First-principles data

PET-MAD-S 1.6 (machine-learned potential) gives BTeZr2 (P63/mmc, No. 194) an atomic volume of 19.3 Å3/atom. HSE06 predicts that GeLi2RaSeTe3 (Cm, No. 8) has an atomic volume of 31.6 Å3/atom. PBEsol gives FeB4 (Pnnm) an atomic volume of 7.0 Å3/atom. Measurements on it find a volume of 7.28 Å³/atom (diffraction). MACE-MPA-0 (machine-learned potential) gives BrEu2P (R-3m, No. 166) an atomic volume of 29.6 Å3/atom. In experiments on it, the volume is 30.39 Å³/atom (diffraction). HSEsol gives CoV (Pm-3m, No. 221) an atomic volume of 11.9 Å3/atom. r²SCAN gives SrCa2Cu3O6 (C2/m) an atomic volume of 12.2 Å3/atom. PBEsol gives Al5Co4Ir (Cmmm, No. 65) an atomic volume of 11.8 Å3/atom. r²SCAN predicts that Ba2LaRh (P4/nmm, No. 129) has an atomic volume of 43.3 Å3/atom.